Computed values

We ran PBE on an Al substitutional on Ge (AlGe) (next to 4 Ge) in Ge2Si2C (space group Cm) (1/12 substitution) and found that its DOS within ~0.4 eV of EF is 0.177 states/eV per atom.
When an In substitutional on Al (InAl) (site 1 of 5) in ordered AlP0.2As0.8 (space group R3m) (1/15 substitution) is calculated with r2SCAN, the calculated largest gap near EF is 1.665 eV and the calculated energy separation between the highest filled and lowest empty states is 1.665 eV.
We ran HSE06@PBE on the (11-20) surface plane of LiBSe2 (space group P3m1) (slab thickness = 7.0 Å) and found that its calculated energy band gap is 2.30 eV.
We ran r2SCAN on Hf2TiSe6 (space group C2/m) (remark: doubtful: so small a gap may close between the k-points) and found that its calculated energy band gap is 0.06 eV.
We ran r2SCAN+D4 on the (11-20) surface plane of wurtzite CdO (slab thickness = 7.3 Å) and found that its E_vac − E_CBM is 5.12 eV.
When a sheet of CdPO3 is calculated with PBEsol, the E_vac − E_CBM is 6.03 eV.
We ran PBEsol on neutral interstitial H (H(i)) in K2PtF6 (space group P-3) (27-atom cell, μi = μi(pure element)) and found that its energy of formation is 0.27 eV.
As measured, TaN (P-6m2) has a volume of 10.78 Å³/atom (diffraction). We ran PBEsol on θ-TaN (space group P-6m2) and found that its atomic volume is 10.6 Å^3/atom.
When the (10-10) surface of AuCu3Sn4 (space group P-3m1) (7.2 Å film) is calculated with PBE+D3(BJ) (remark: doubtful: it includes the strain energy of another functional's geometry), the specific surface energy is 1.30 J m-2.
We ran PBE on the (110) surface plane of VAu4 (space group I4/m) (slab thickness = 13.8 Å) and found that its net magnetization is 0.48 μB per atom.
When the neutral Ni vacancy (VNi) in NiAl4 (space group C2/m) (supercell size: 30 atoms, chemical potential limit: Ni-rich) is calculated with PET-OMat-S (machine-learned potential), the energy of formation is 1.41 eV.
When a neutral O vacancy (site 2 of 4) in LiNiP2O7 (space group C2) (33-atom cell) is calculated with r2SCAN, the DOS within ~0.4 eV of EF is 0.166 states/eV per atom, the spin polarization around the Fermi energy is -32.39 %, the total magnetization of the cell is 5 μ_B and the highest spin magnetic moment among all atomic sites is 1.681 μ_B.
We ran WC on a neutral As-on-Sb antisite defect (AsSb) in Al3As2Sb (space group P3m1) (54-atom cell, μi = μi(pure element)) (remark: doubtful: it includes the strain energy of another functional's geometry) and found that its energy of formation is -0.89 eV.
When the (110) surface of CoPtAgAl (space group F-43m) (6.4 Å film) is calculated with r2SCAN, the spin polarization around the Fermi energy is -23.06 %.
When a Bi substitutional on Cd (BiCd) in CdAl2S4 (space group I41/amd) (1/4 substitution) is calculated with AM05 (remark: doubtful: it includes the strain energy of another functional's geometry), the substitution energy is 2.74 eV.
We ran PBEsol on Cd4SeSTe2 (space group Pm) and found that its mixing energy relative to Cd2SeTe and Cd2STe in the P3m1 structure is -0.197 meV per atom.